Calculations on GeO$_8$SiSn$_2$ in Cmm2 with PBEsol yield a long-wavelength refractive index (mean over directions) of 2.081.
With r2SCAN, we obtain for RuSiY in P4/nmm (keeping the YNiSi lattice) a resistivity from phonons at 300 K (in the basal plane) of 35.23 μΩ cm, a resistivity from phonons at 300 K (along c) of 35.51 μΩ cm, an electron-phonon coupling constant λ of 0.392 and an electrons' mean free path at 300 K of 4.262 nm.
Calculations on BaS$_3$ in P$\bar{4}$2$_1$m with revPBE0 yield a calculated smallest direct gap of 3.318 eV. As measured, BaS3 (P-421m) has an optical gap of 2.6 eV (give or take 0.1, at room temperature, from a Tauc plot of transmittance, on a polycrystalline film).
Calculations on AuLiO$_2$ in C2/m with TASK (remark: doubtful) yield a mean electron effective mass of 0.75 m_e.
With PET-OMat-S (machine-learned potential), we obtain for rock-salt BaTe in Fm-3m (-1.5% biaxial strain in the (110) plane) (remark: without LO-TO splitting) a highest zone-center phonon frequency of 98 cm-1.
With HISS, we obtain for Ti3MoAl2 in P4/mmm (on the lattice of Ti3MoGa2) a density of states within about 0.2 eV of the Fermi level of 0.359 states/eV per atom.
Calculations on Ca$_2$ClP in R$\bar{3}$m with PBEsol yield a volume of 25 Å³/atom.
With SevenNet-l3i5 (machine-learned potential), we obtain for AlCo$_8$GaLa$_2$ in Immm (remark: doubtful: it relaxed to a cell whose proportions differ from the given one's by over 8%) a bulk modulus of 110 GPa.
Calculations on NaAgAlF6 in C2 with PBEsol yield a shear modulus (Hill average) of 15.23 GPa, a Young's modulus (Hill average) of 39.66 GPa, a Poisson's ratio (Hill average) of 0.302, a longitudinal speed of sound in a polycrystal of 3.795 km/s, a transverse speed of sound in a polycrystal of 2.022 km/s and an elastic Debye temperature of 282.7 K.
Calculations on Si$_2$Sn$_3$ in I4$_1$/amd with HISS yield a bulk modulus of 65 GPa.
Calculations on BrCl$_5$MnRb$_2$ in I4mm with PBEsol+U (remark: doubtful) yield a hole mass (harmonic mean over directions) of 1.266 m_e.
With PBEsol, we obtain for CN$_2$Na$_2$ in C2/m a calculated band gap of 3.1 eV.